Simulation summary

| Crystal | Symmetry | System | Theory | Remark | Result | measured |
|---|---|---|---|---|---|---|
| cubic palladium | Fm$\bar{3}$m | - | PBE | - | DOS within ~0.2 eV of E$_{F}$ 2.128 states/eV per atom; average Fermi velocity 2.929 10⁵ m/s | - |
| tetragonal Zr$_{3}$TiO$_{8}$ | I$\bar{4}$2m | - | PBEsol | - | unit-cell parameter a 5.022 Å; cell length c 10.38 Å | - |
| (0001) hcp metallic silver surface | P6$_{3}$/mmc | 9.5 Å film | PBEsol | - | workfunction 4.6 eV | Ag (phase not stated): work function = 4.5 eV (W0 in W = W0 + alpha T, extrapolated to 0 K, thermionic emission) |
| monoclinic In$_{4}$Al$_{3}$P$_{5}$As$_{2}$ | Cm | neutral As vacancy (next to 3 Al and 1 In), 42-atom cell | PBE | doubtful | total magnetization of the cell 0.000 μ_B; largest on-site spin moment 0.000 μ_B | - |
| monoclinic SnGe$_{3}$Si$_{2}$N$_{8}$ | Pm | neutral N vacancy (site 1 of 8), 28-atom cell | PBEsol | doubtful | total magnetization of the cell 0.224 μ_B; largest on-site spin moment 0.021 μ_B | - |
| Pt2SSe2Te | P3m1 | sheet, 2 layers | PBE+D3(BJ) | doubtful | workfunction 5.0 eV | - |
| orthorhombic Zn$_{3}$Se$_{2}$S | Imm2 | - | r2SCAN | - | average distance between S and its 4 nearest neighbours 2.347 Å | - |
| InGaSe$_{2}$ | - | Pb-for-In substitution in a sheet, 1 in 8 | PBEsol | doubtful | electron affinity 4.5 eV | - |
| (010) orthorhombic Nb$_{6}$AsP$_{5}$ surface | Imm2 | 10.1 Å film | PBEsol | - | average nearest-neighbour interatomic distance 2.477 Å; distance between the top and bottom atomic planes of the slab 8.383 Å; shortest interatomic contact 2.431 Å | - |
| triclinic B$_{4}$N$_{2}$AsP | P1 | - | PBEsol | - | DOS within ~0.4 eV of E$_{F}$ 0.150 states/eV per atom | - |
| Sb2Se3 | Pnma | sheet, 1 layer | PET-MAD-S 1.6+D3(BJ) (machine-learned potential) | - | energy of cleavage 0.4 J m-2 | - |
| trigonal In$_{3}$Ga$_{2}$AlN$_{6}$ | P3m1 | Sn-for-Ga substitution (site 2 of 2), 1 in 6 | r2SCAN | - | unit-cell parameter a 3.360 Å; cell length c 16.59 Å; average nearest-neighbor distance at the 4-coordinate dopant site 2.103 Å; relative variation of the volume per atom 1.842 % | - |
| CdZn4Se5 | I-4m2 | (100) surface, 4.0 Å film | PBEsol | - | ionization potential (IP) 5.6 eV | - |
| (010) double perovskite MgLa$_{2}$TiO$_{6}$ surface | - | 5.6 Å film | PBEsol | - | surface energy 1.1 J m-2 | - |
| trigonal ZrSiC$_{2}$ | P3m1 | - | PBEsol | doubtful: it includes the strain energy of another functional's geometry | E$_{form}$ -0.1 eV atom⁻¹ | - |
| Ni6PGaSn | P-6 | - | PET-OMat-S (machine-learned potential) | - | atomic volume 13 Å^3/atom | - |
| CdSnO3 | C2/m | - | PBEsol | - | E$_{form}$ -1.4 eV atom⁻¹ | - |
| orthorhombic Ca$_{6}$Cu$_{3}$Al$_{19}$Sn$_{2}$ | Cmm2 | middle pair | MACE-MPA-0 (machine-learned potential) | - | E(pair) − E(isolated defects) -0.047 eV | - |
| trigonal GeSSe | P3m1 | - | LDA | - | atomic volume 20 Å^3/atom | - |
| rhombohedral CoPtSi$_{4}$ | R$\bar{3}$m | - | r2SCAN | - | DOS within ~0.2 eV of E$_{F}$ 0.178 states/eV per atom | - |
| monoclinic Al$_{4}$As$_{2}$PSb | Pm | - | LDA | - | atomic volume 23 Å^3/atom | - |
| Co3Al4 | C2/m | (001) surface, 13.5 Å film | PBEsol | - | average nearest-neighbour interatomic distance 2.364 Å; distance between the top and bottom atomic planes of the slab 11.89 Å; shortest interatomic contact 2.330 Å | - |
| α-quartz silicon(IV) oxide | - | - | PBE+D3(BJ) | doubtful: it includes the strain energy of another functional's geometry | E$_{form}$ -2.6 eV atom⁻¹ | formation enthalpy = -910.9 kJ/mol (298 K, Kubaschewski thermochemical tables) |
| CuAl5 | - | (001) film, about 13 Å thick ({111} on the underlying cubic axes), with Mg for the outermost Al | LDA | - | workfunction 3.7 eV | - |